First-principles data

Task: estimate the PBEsol result for BiRb2SbO4 [C2] (+3% axial strain along [100] at fixed cross-section).
Answer: calculated band gap 1.97 eV

Q: What does PBEsol give for BaSrNI [P-6m2]?
A: The static dielectric constant is 22.1.

Experimentally, unstrained WSe2 (P63/mmc) has a volume of 20.26 Å³/atom (diffraction).
Q: What does rev-vdW-DF2 give for 2H-tungsten diselenide [P63/mmc] (uniaxial strain ∥ [11-20]: -3%)?
A: The volume is 20.2 Å³/atom.

Q: What does SOGGA give for Al2ZnW [I-4m2] (-2% biaxial strain parallel to (001))?
A: The density of states within about 0.2 eV of the Fermi level is 0.142 states/eV per atom, the energy relative to the unstrained cell is 14.77 meV/atom and the mean in-plane stress, positive in tension is -8.447 GPa.

Task: estimate the PBEsol result for Al2Cu2SeSTe2 [C2] (+3% axial strain along [010] at fixed cross-section) (remark: doubtful).
Answer: mean electronic relative permittivity 9.255 and long-wavelength refractive index (mean over directions) 3.042

Task: estimate the SevenNet-l3i5 (machine-learned potential) result for TiZrCl4F2 [I4/mmm].
Answer: highest zone-centre vibration of the computed cell 399.9 cm⁻¹

Task: estimate the PBEsol result for ordered Mg0.5Zn0.5O [P4/nmm] (+3% axial strain along [100] at fixed cross-section).
Answer: energy relative to the unstrained cell 7.450 meV/atom and uniaxial stress, positive in tension 8.456 GPa

Q: What does r2SCAN+rVV10 give for MoW3Se2Te6 [P3m1] (uniaxial strain ∥ [1-100]: -1.2%)?
A: The lowest optical phonon at the zone centre (negative if imaginary) is 15.34 cm⁻¹.

Task: estimate the PBEsol result for Zn2GeSiN4 [I-4] (-3% biaxial strain parallel to (001)).
Answer: energy relative to the unstrained cell 17.20 meV/atom and mean in-plane stress, positive in tension -8.486 GPa

Task: estimate the r²SCAN result for GaMg3La4 [R-3m] (remark: without LO-TO splitting).
Answer: highest zone-center phonon frequency 206 cm-1

Task: estimate the LDA result for Ti2N2O [I4/mmm].
Answer: calculated smallest direct gap 0.915 eV

Q: What does HSE06 give for Zn2Cd2MgS5 [Imm2]?
A: The calculated band gap is 2.87 eV.

Q: What does optB88-vdW give for ZrMgBaSe4 [P4/nbm] (+1.6% biaxial strain parallel to (001))?
A: The calculated band gap is 2.42 eV.

Task: estimate the HSE06 result for SnIn2Au [I-4m2].
Answer: density of states within about 0.2 eV of the Fermi level 0.387 states/eV per atom and mean Fermi velocity 13.10 10⁵ m/s

Q: What does r²SCAN give for hexagonal tantalum diboride (-3% axial strain along [11-20] at fixed cross-section)?
A: The density of states within about 0.2 eV of the Fermi level is 0.320 states/eV per atom, the mean Fermi velocity is 9.164 10⁵ m/s, the energy relative to the unstrained cell is 17.81 meV/atom and the uniaxial stress, positive in tension is -21.88 GPa.

Q: What does r2SCAN+D3(BJ)-ATM give for TaHf3N4 [Pmm2] (uniaxial strain ∥ [100]: +1.5%)?
A: The density of states within about 0.2 eV of the Fermi level is 0.303 states/eV per atom, the energy relative to the unstrained cell is 4.050 meV/atom and the uniaxial stress, positive in tension is 7.541 GPa.